Calculated properties

When GaAlSeS in P6<sub>3</sub>mc, No. 186 is calculated with the study of doping limits (r2SCAN+rVV10, against HSE06's band edges), the depth of the n-type pinning level below the bottom of the conduction band is -0.27 eV.
When NiNb<sub>3</sub>F<sub>18</sub> (10-14) in R32, No. 155 is calculated with HSE06, as a correction to r2SCAN+rVV10 (remark: about 0.5 eV more on a face of like energy), the E<sub>vac</sub> − E<sub>VBM</sub> (HSE06) is 11.55 eV and the depth of the HSE06 conduction band edge below the vacuum level at the most stable surface is 8.29 eV.
When a neutral nitrogen vacancy in HgSc2Hf2N3 in P6_3/mmc is calculated with DFT-LDA, the total magnetic moment change ΔM upon vacancy formation is 0.00 μB.
We ran r2SCAN+rVV10 on BaLa<sub>2</sub>ZnSe<sub>4</sub>S in I4/mcm, No. 140 and found that its modulus of rigidity is 30 GPa and its tensile modulus is 77 GPa.
We ran r2SCAN+rVV10, with faces that a learned potential relaxed and DFT didn't on Rb8WP4 in Fd-3m and found that its E<sub>form</sub> of a 5 nm particle from MLFF-relaxed slabs not re-relaxed in DFT is -0.324 eV per atom.
Experimentally, SrPd3O4 (Pm-3n) has a band gap of 0.22 eV (cubic NaPt3O4-type, ceramic, transport measurements). When SrPd<sub>3</sub>O<sub>4</sub> in Pm-3n, No. 223 is calculated with hybrid DFT (HSE06), the calculated direct gap E<sub>g</sub>^dir is 0.32 eV.
Measurements on SiO2 (P42/mnm) find an optical gap of 8.75 eV (single crystal, 290 K, optical absorption threshold). When SiO2 in P-62c is calculated with hybrid DFT (HSE06), the calculated direct gap E<sub>g</sub>^dir is 7.31 eV.
When Mg2RuH6 in Fm-3m is calculated with hybrid DFT (HSE06), the calculated direct gap E<sub>g</sub>^dir is 4.54 eV.